r²SCAN predicts that ZnHfO3 (space group R-3) has a volume of 12 Å³ per atom.
When PtIn2 (Fm-3m) is measured, the volume is 21.37 Å³/atom (diffraction). r²SCAN predicts that fluorite-type PtIn2 has a volume of 22 Å³ per atom.
PBEsol predicts that cubic Ca3InO (space group Pm-3m, no. 221) (remark: without LO-TO splitting) has a top zone-centre optical mode of 272 cm-1.
PBEsol predicts that monoclinic Rb2HfBr4I2 (space group C2/m, no. 12) (+1.2% uniaxial strain along [010]) has a frequency of the lowest Γ-point optical mode (negative values denote imaginary frequencies) of 18.27 cm-1, a mean clamped-ion dielectric constant of 3.728 and a long-wavelength index of refraction (isotropic average) of 1.931.